{"formula": "NbTiZnIn", "sg": "P4mm", "case": "on the lattice of HfTiZnIn", "xc": "r2SCAN", "intrinsic resistivity at 300 K [μΩ-cm]": 29.3}
{"formula": "dehydroxylated pyrophyllite (Al2Si4O11)", "sg": "P-1", "case": "+0.75% biaxial strain in the (001) plane", "xc": "HSE06+D3(BJ)", "lowest ω_opt(Γ) (< 0 if imaginary) [cm^-1]": 92.58}
{"formula": "Y2Cu3Ga", "sg": "Cm", "xc": "HSE06", "calculated energy band gap [eV]": 0.00}
{"formula": "RbSbCl3F", "sg": "P1", "xc": "PBEsol", "elastic-constant Debye temperature T_D [K]": 115.3}
{"formula": "ZrCuGa2", "sg": "P4/mmm", "case": "at 1.5 GPa", "xc": "HSE06", "calculated energy band gap [eV]": 0.00}
{"formula": "LaCoIn5", "sg": "P4/mmm", "xc": "PBEsol", "heat of formation [eV/atom]": -0.32}
{"formula": "Mo2Ru4AgAl", "sg": "R-3m", "case": "uniaxial strain ∥ [0001]: -3.6%", "xc": "r2SCAN", "atomic volume [A^3/atom]": 14.2}
{"formula": "ordered InP0.5As0.5", "sg": "C2/m", "xc": "GFN1-xTB (tight binding)", "elastic-constant Debye temperature T_D [K]": 193.0}
{"formula": "cubic dititanium carbide", "xc": "r2SCAN", "bulk modulus B_0 [GPa]": 148}
{"formula": "Ni3In2Ge", "sg": "P6/mmm", "case": "-2.4% biaxial strain in the (11-20) plane, other dimensions held", "xc": "r2SCAN", "remark": "without LO-TO splitting", "highest-frequency Γ mode without LO–TO splitting [cm^-1]": 332}
{"formula": "As4SeS3Cl4", "sg": "Cm", "xc": "rVV10", "atomic volume [A^3/atom]": 24.3}
{"formula": "NiWO4 (nickel tungsten oxide)", "sg": "P2/c", "case": "(001) biaxial strain, ε = -1%", "xc": "PBEsol", "remark": "not the ground state; without LO-TO splitting", "highest-frequency Γ mode without LO–TO splitting [cm^-1]": 836, "measured": "unstrained NiWO4 (wolframite, monoclinic P2/c): highest zone-centre phonon = 890 cm⁻¹ (powder, Raman spectroscopy)"}
{"formula": "ordered Sr0.5Ca0.5O", "sg": "P4/nmm", "case": "(2+2) SL", "xc": "PBEsol", "remark": "doubtful", "CBM effective mass [m_0]": 0.51}
{"formula": "Sr2ScSbO6", "sg": "I4/m", "case": "(110) biaxial strain, ε = +0.8%", "xc": "PBEsol", "atomic volume [A^3/atom]": 13.1}
{"formula": "Sr3PbO4", "sg": "Amm2", "case": "(100) biaxial strain, ε = +4.5%", "xc": "LDA", "calculated energy band gap [eV]": 2.02}
{"formula": "TaCu2", "sg": "I4/mmm", "xc": "LDA", "electronic density of states near the Fermi level (within about 0.2 eV) [states/eV per atom]": 0.800, "avg. Fermi velocity v_F [10⁵ m/s]": 5.398}
{"formula": "MgCdGe2As4", "sg": "I-4", "case": "+2% uniaxial strain along [100], other dimensions held", "xc": "PBEsol", "remark": "doubtful: the gap is so narrow that the bands may be crossed or inverted", "calculated energy band gap [eV]": 0.13}
{"formula": "L11 PtCu", "sg": "R-3m", "case": "under 3 GPa pressure", "xc": "PBEsol", "electronic density of states near the Fermi level (within about 0.2 eV) [states/eV per atom]": 0.423, "avg. Fermi velocity v_F [10⁵ m/s]": 7.420}
{"formula": "Rb3BAs2", "sg": "C2/c", "case": "at 4.5 GPa", "xc": "PBEsol0", "remark": "without LO-TO splitting", "highest-frequency Γ mode without LO–TO splitting [cm^-1]": 1062}
{"formula": "Hf2ZrRh", "sg": "P4/mmm", "xc": "HSE06", "remark": "doubtful", "avg. Fermi velocity v_F [10⁵ m/s]": 4.970}
{"formula": "ScGaAl2N4", "sg": "Cmmm", "case": "+2.4% uniaxial strain along [100]", "xc": "PBEsol", "energy relative to the unstrained structure [meV per atom]": 5.962, "uniaxial stress σ (positive in tension) [GPa]": 8.361}
{"formula": "TaPt3", "sg": "Pm-3m", "xc": "HSE06", "lowest ω_opt(Γ) (< 0 if imaginary) [cm^-1]": 102.3}
{"formula": "B1 magnesium selenide", "xc": "HSE06", "calculated energy band gap [eV]": 2.65, "measured": "MgSe (zinc blende, F-43m): band gap = 4.05 eV (300 K)"}
{"formula": "Cd2Hg4STe5", "sg": "P3m1", "case": "uniaxial strain ∥ [1-100]: +1.5%", "xc": "PBEsol", "lowest ω_opt(Γ) (< 0 if imaginary) [cm^-1]": 14.75}